DFT results

| crystal | space group | system | theory | remark | result | lab value |
|---|---|---|---|---|---|---|
| Ag7Cu | R-3m, No. 166 | ε_biax = -3% in the (0001) plane, all other strains zero | N12 | - | density of states within about 0.2 eV of the Fermi energy 0.255 states/eV per atom | - |
| double perovskite Ba2FeMoO6 | - | - | HSE06 | doubtful | highest spin magnetic moment among all atomic sites 4.028 μ_B | ordered moment = 4.1 μB (for Fe, give or take 0.1, at 10 K, by neutron diffraction, on a powder) |
| Cs4CdZnPb2 | C2/m | - | HSE06 | - | calculated direct band gap 0.659 eV | - |
| Co4NiCu | P-6, No. 174 | - | HSEsol | - | calculated E_gap 0.00 eV | - |
| Cd4ZnSe3STe | C2, No. 5 | Imm2-type order, 40% pairs of dissimilar atoms | SevenNet-l3i5 (machine-learned potential) | - | volume per atom 28.9 Å³ per atom | - |
| BaTaNO2 | P4/mmm, No. 123 | - | PBEsol | - | c33 444.7 GPa; c44 121.6 GPa; Hill-averaged Poisson ratio 0.232; polycrystalline longitudinal sound velocity 6.554 km s⁻¹; polycrystalline transverse sound velocity 3.871 km s⁻¹; Debye temperature derived from elastic moduli 534.4 K | - |
| NbNi2Rh3Al2 | P3m1, No. 156 | - | MS-B86bl | doubtful: it includes the strain energy of another functional's geometry | E_form -0.48 eV/atom | - |
| A15 Ta | - | - | r2SCAN | - | density of states within about 0.2 eV of the Fermi energy 0.770 states/eV per atom; shear modulus (VRH average) 69.21 GPa; Hill Young's modulus E_H 186.7 GPa; c11 316.5 GPa; c12 150.8 GPa; c44 61.35 GPa | Ta (Im-3m): shear modulus = 68.9 GPa (293 K, isotropic aggregate), Young's modulus = 186 GPa (bulk) |
| K2MoO4 | Fd-3m, No. 227 | - | HSE06 | - | volume per atom 17.8 Å³ per atom | K2MoO4 (C2/m): volume = 18.21 Å³/atom (diffraction) |
| AgCu2S2O10 | C2/m, No. 12 | -3% uniaxial strain parallel to [010] | r2SCAN | - | lattice parameter a 7.486 Å; b-axis length 6.344 Å; unit cell dimension c 8.141 Å; volumetric mass density 4.308 g/cm^3; ⟨d_NN⟩ 1.568 Å; shortest S–neighbor distance in the first coordination shell 1.454 Å | - |
| RbMgCuTe2 | I-4m2, No. 119 | +1% uniaxial strain parallel to [110] | HSE06 | - | calculated E_gap 2.60 eV | - |
| CrTi2NbN4 | R3m | on the lattice of CrV2NbN4 | PBEsol | - | density of states within about 0.2 eV of the Fermi energy 0.399 states/eV per atom; DOS spin polarization near E_F -1.77 %; highest spin magnetic moment among all atomic sites 1.981 μ_B | - |
| SrAu3 | R-3m, No. 166 | - | PET-OMat-S (machine-learned potential) | - | E_form -0.56 eV/atom | - |
| A-site-ordered BaNdMn2O6 | - | - | MACE-MPA-0 (machine-learned potential) | - | volume per atom 12.3 Å³ per atom | - |
| C4H7BrINTe2 | Cc, No. 9 | pressure: 6 GPa | LDA | - | calculated direct band gap 1.457 eV | - |
| BaGaSiF | P4/nmm, No. 129 | - | LDA | - | density of states within about 0.2 eV of the Fermi energy 0.146 states/eV per atom | - |
| Co4Ni | Immm, No. 71 | ε_biax = +1.6% in the (100) plane, all other strains zero | BEEF-vdW | - | net spin moment 1.48 μB/atom | - |
| Sc5Co4Ga | P4/mmm, No. 123 | +2.4% uniaxial strain parallel to [100] | TASK | - | density of states within about 0.2 eV of the Fermi energy 0.350 states/eV per atom; DOS spin polarization near E_F 19.35 %; highest spin magnetic moment among all atomic sites 1.186 μ_B | - |
| TaVMo | Imma | +2.4% shear strain between [010] and [001] | TM | - | density of states within about 0.2 eV of the Fermi energy 0.469 states/eV per atom | - |
| BePb3S4 | I-42m, No. 121 | - | vdW-DF2 | - | average electron effective mass 1.01 mₑ | - |
| HfZrPtTe6 | Cm, No. 8 | - | HSE06 | - | calculated E_gap 0.41 eV | - |
| Ti6C3N2 | C2/m, No. 12 | - | vdW-DF | - | density of states within about 0.4 eV of the Fermi energy 0.369 states/eV per atom | - |
| LiAuBr2 | R-3m | - | r2SCAN | - | E_form -1.00 eV/atom | - |
| TiMo2S3Se3 | Cm, No. 8 | - | HISS+SOC | - | calculated E_gap 0.73 eV | - |